{"formula": "ordered CdS0.125Se0.875", "sg": "P3m1", "xc": "mBEEF", "computed smallest direct gap [eV]": 1.311}
{"formula": "PdSiSe3", "sg": "C2/m", "case": "+1% uniaxial strain along [100]", "xc": "GW (G₀W₀@r2SCAN)", "computed smallest direct gap [eV]": 2.304}
{"formula": "α-Zn3P2", "sg": "P42/nmc", "case": "-3% biaxial strain in the (001) plane, other dimensions held", "xc": "PBEsol+D3(BJ)", "computed smallest direct gap [eV]": 0.241, "expt.": "unstrained Zn3P2 (P42/nmc): band gap = 1.5 eV"}
{"formula": "chloranil (C6Cl4O2)", "case": "under biaxial strain of +1.5% in the (001) plane", "xc": "HSE06+D3", "computed smallest direct gap [eV]": 2.645, "energy relative to the unstrained cell [meV/atom]": 0.043, "mean in-plane stress, positive in tension [GPa]": 0.154}
{"formula": "magnesium beryllium cadmium telluride Mg2BeCd3Te6", "sg": "P3m1", "case": "under biaxial strain of -1% in the (0001) plane", "xc": "PBEsol", "computed smallest direct gap [eV]": 1.085}
{"formula": "MgZnO2", "sg": "R3m", "xc": "HSE06", "computed smallest direct gap [eV]": 3.190, "expt.": "MgZnO2 (alloy, P63mc): band gap = 4.5 eV (film)"}
{"formula": "Cd4SSeTe2", "sg": "I-42m", "xc": "rVV10", "computed smallest direct gap [eV]": 0.177}
{"formula": "SrCaAs4O8", "sg": "Cm", "xc": "r2SCAN+D3(BJ)", "computed smallest direct gap [eV]": 4.024}
{"formula": "HfSSe2TeTi", "sg": "Pm", "case": "+4.5% shear, axes [001] and [010]", "xc": "HSE06+D3(BJ)", "remark": "doubtful: the cells may differ in a second way, such as a distortion that only some of them made, so their differences needn't come from the stated change", "computed smallest direct gap [eV]": 0.829}
{"formula": "C10H6Cl2N2S2", "sg": "P-1", "case": "at a pressure of 4 GPa", "xc": "evGW0@r2SCAN", "computed smallest direct gap [eV]": 4.065}
{"formula": "lithium lutetium oxide LiLuO2", "sg": "I41/amd", "case": "+1.5% biaxial strain parallel to (110), zero out-of-plane strain", "xc": "r2SCAN", "computed smallest direct gap [eV]": 4.560}
{"formula": "Na2ZnSnSSe3", "sg": "Cm", "xc": "HSE06", "computed smallest direct gap [eV]": 1.694}
{"formula": "strontium calcium zinc phosphide SrCaZnP2", "sg": "Cmc21", "case": "under biaxial strain of -2% in the (001) plane", "xc": "HLE17", "computed smallest direct gap [eV]": 1.712}
{"formula": "cubic Cs2I6Zr", "xc": "PBEsol", "computed smallest direct gap [eV]": 1.687}
{"formula": "InGa4AlN6", "sg": "P3", "case": "-1.5% uniaxial strain along [0001]", "xc": "WC", "computed smallest direct gap [eV]": 1.739}
{"formula": "F4Ge", "sg": "C2/c", "case": "under biaxial strain of +2% in the (010) plane", "xc": "vdW-DF-cx", "computed smallest direct gap [eV]": 5.183}
{"formula": "Pb4Se5Sn2Te", "sg": "P3m1", "xc": "HSE06", "computed smallest direct gap [eV]": 0.466}
{"formula": "SrZnSi2O6", "sg": "R-3", "case": "on the lattice of SrZnC2O6", "xc": "HSE06", "computed smallest direct gap [eV]": 6.393, "hole mass (harmonic mean over directions) [m_e]": 1.765}
{"formula": "Ag2CdSe2SiTe2", "sg": "Fmm2", "case": "under biaxial strain of -1% in the (001) plane", "xc": "HSE06", "computed smallest direct gap [eV]": 1.067, "energy relative to the unstrained cell [meV/atom]": 0.989, "mean in-plane stress, positive in tension [GPa]": -0.514}
{"formula": "HfS5TeZr2", "sg": "P1", "case": "+2% biaxial strain parallel to (001), zero out-of-plane strain", "xc": "LC-ωPBE", "computed smallest direct gap [eV]": 6.652}
{"formula": "C3N6Sc2", "sg": "R-3c", "case": "at a pressure of 5 GPa", "xc": "M06-HF", "computed smallest direct gap [eV]": 10.71}
{"formula": "C2H4N2O2", "sg": "P21/c", "xc": "LDA", "computed smallest direct gap [eV]": 3.484}
{"formula": "C10H10Br2N2Pd", "sg": "C2/m", "xc": "r2SCAN+rVV10", "computed smallest direct gap [eV]": 2.371}
{"formula": "lithium lutetium niobium oxide LiLu2NbO6", "sg": "P21/c", "case": "under biaxial strain of -1.6% in the (010) plane", "xc": "r2SCAN+SOC", "computed smallest direct gap [eV]": 3.913}